CdCaPH in P6₃mc, +2% biaxial strain in the (0001) plane by DFT (PBEsol) → average volume per atom 18.8 Å3/atom
spinel Cr₂CoO₄ in Fd-3m by rigid-ion Morse (force field) (remark: not the ground state) → average volume per atom 10.5 Å3/atom; vs experiment: volume 10.34 Å³/atom (diffraction)